* ZrN (P6_3/mmc, hexagonal), (0001) in-plane biaxial strain of -1.5%: optB88-vdW N(E) within ~0.2 eV of EF 0.280 states/eV per atom
* VSi3C4 (P3m1, trigonal): DFT (PBEsol) net magnetization 0.06 μ_B/atom
* GaAl2PAs2 (P3m1, trigonal): GFN1-xTB (tight binding) atomic volume 22.1 Å³ per atom
* chalcopyrite ZnGeP2, ε_[001] = +0.5%, uniaxial: DFT (PBEsol) average transverse strain -0.157 %
* simple cubic Bi: rSCAN atomic volume 34.8 Å³ per atom; vs lab value: Bi (R-3m): volume 35.39 Å³/atom (diffraction)
* Ba2SrHf3O9 (P-3m1, trigonal): DFT (PBE) heat of formation -3.38 eV/atom
* Ge7Se6Te (C2/m), at 3 GPa: LAK calculated electronic band gap 0.29 eV
* Ba2BiTaO6 (R-3, rhombohedral), ε_[0001] = -1%, uniaxial: optB88-vdW atomic volume 16.1 Å³ per atom
* ordered Sn0.25Si0.75O2 (Pmm2, orthorhombic): r2SCAN meta-GGA atomic volume 8.9 Å³ per atom
* ordered In0.5AlGa0.5S3 (R3, rhombohedral), (11-20) in-plane biaxial strain of +2.4%: DFT-LDA strain perpendicular to the (11-20) plane -1.892 %
* ordered MgSn0.5Ge0.5O2 (Cm, monoclinic): rev-vdW-DF2 (remark: doubtful) hole conductivity effective mass (directional harmonic mean) 1.274 m_e
* W2S3Se, sheet, +1% biaxial strain in its plane: DFT (PBE) avg. NN distance rNN 2.445 Å, vertical distance between the top and bottom atoms 3.280 Å, shortest S–neighbor distance in the first coordination shell 2.418 Å, distance from S to its farthest first-shell neighbor 2.434 Å
* In2PAs (P-4m2), -0.5% biaxial strain in the (001) plane: PBE+D3(BJ) E_strained − E_unstrained 0.357 meV atom⁻¹, half-trace of the in-plane stress tensor (compression negative) -0.401 GPa
* zinc-blende AlP (F-43m), -1.2% biaxial strain in the (110) plane: PET-MAD-S 1.6 (machine-learned potential) atomic volume 20.2 Å³ per atom
* IrCu (P63/mmc): r2SCAN meta-GGA N(E) within ~0.2 eV of EF 1.165 states/eV per atom, average Fermi velocity 3.159 10⁵ m/s
* Au3Cd3AlAs (Pmm2, orthorhombic), with the lattice vectors of Pt3Cd3AlAs: DFT (PBEsol) N(E) within ~0.2 eV of EF 0.280 states/eV per atom